Simulation summary

Within LDA, Hg2SeS (P-4m2) (biaxial ε_∥ = -1.2%, (100) plane) (remark: without LO-TO splitting) is found to have a top zone-centre optical mode of 243 cm^-1. Within LDA, Mg2ZnO3 (P-3m1) (-2% biaxial strain in the (0001) plane) is found to have a strain energy of 9.802 meV/atom and a mean in-plane stress σ_∥ (positive = tensile) of -8.608 GPa. Within MACE-MPA-0 (machine-learned potential), HgZn2S3 (P6_3mc) is found to have an E_f of -0.6 eV/atom. Within RPBE, TaRuIrCo (Pmmm) is found to have a density of states N(E) averaged over approximately E_F ± 0.2 eV of 0.895 states/eV per atom and a mean Fermi speed of 3.701 10⁵ m/s. InAl3C3 (P-6m2) (uniaxial strain ε = -0.5% along [0001]) was studied in LDA, where its V/N equals 13 Å^3/atom. ZrTi3Si4 (Pm) was studied in PBE, where its E_f equals -0.8 eV/atom. Ge3Si (Cm) was studied in GFN1-xTB (tight binding), where its V/N equals 24 Å^3/atom. NbTi2MoS8 (P-6m2) (+0.8% uniaxial strain along [11-20]) was studied in GFN1-xTB (tight binding), where its density of states N(E) averaged over approximately E_F ± 0.4 eV equals 0.622 states/eV per atom, its strain energy equals 0.431 meV/atom and its σ_uniaxial (tensile > 0) equals 0.867 GPa. Within PBE, Fe3CoNi2 (C2/m) (biaxial ε_∥ = +1%, (001) plane) is found to have a total magnetic moment per atom of 1.8 Bohr magnetons per atom. Al3P2As (P3m1) was studied in PET-MAD-S 1.6 (machine-learned potential), where its isotropic shear modulus μ (Hill approximation) equals 44.55 GPa, its isotropic Young's modulus in the Voigt–Reuss–Hill (VRH) scheme equals 111.6 GPa, its elastic tensor component C11 equals 143.2 GPa, its elastic tensor component C12 equals 45.84 GPa, its elastic tensor component C13 equals 36.30 GPa and its elastic tensor component C33 equals 154.2 GPa. AgH4GaO4 (P2/m) was studied in PBE+D3, where its V/N equals 9 Å^3/atom. InAl2B3N6 (P-6m2) was studied in rVV10, where its density of states N(E) averaged over approximately E_F ± 0.4 eV equals 0.056 states/eV per atom. Within PBE, LiCuS (P6_3/mmc) (biaxial ε_∥ = +2%, (0001) plane) is found to have a V/N of 15 Å^3/atom. Mo3Sb7 (Im-3m) was studied in LDA, where its E_f equals -0.1 eV/atom. Within r²SCAN, aluminium monoxycarbide (F-43m) (remark: doubtful: it includes the strain energy of another functional's geometry) is found to have an E_f of -1.3 eV/atom. Within PBEsol, tetragonal La-4310 (biaxial ε_∥ = +1.6%, (001) plane) is found to have a density of states N(E) averaged over approximately E_F ± 0.4 eV of 0.242 states/eV per atom, a strain energy of 4.681 meV/atom and a mean in-plane stress σ_∥ (positive = tensile) of 4.515 GPa. Within r²SCAN+rVV10, TiWO5 (Amm2) (remark: doubtful: it includes the strain energy of another functional's geometry) is found to have an E_f of -2.6 eV/atom. Ta3Mo2C5 (Immm) (biaxial ε_∥ = +2%, (100) plane) was studied in MACE-MPA-0 (machine-learned potential), where its V/N equals 11 Å^3/atom. Experiment gives BP (F-43m) a volume of 11.68 Å³/atom (diffraction). c-boron monophosphide was studied in r²SCAN, where its V/N equals 12 Å^3/atom. Sn3GeSe8 (P2/m) was studied in MACE-MPA-0+D3(BJ) (machine-learned potential), where its E_f equals -0.4 eV/atom. Within LDA (VWN), TaNbV4 (F-43m) (at the lattice parameters of TaNbCr4) is found to have a density of states N(E) averaged over approximately E_F ± 0.2 eV of 1.313 states/eV per atom. Hf3ZrO8 (C2/m) (-1% biaxial strain in the (001) plane) was studied in LDA, where its V/N equals 12 Å^3/atom. Within TPSS, TiTaCo6 (P4/mmm) (biaxial ε_∥ = +4.5%, (100) plane) is found to have a total magnetic moment per atom of 0.6 Bohr magnetons per atom. Within LDA, TiNbN2 (P4/mmm) (biaxial ε_∥ = +0.8%, (110) plane) (remark: doubtful) is found to have a mean Fermi speed of 7.619 10⁵ m/s.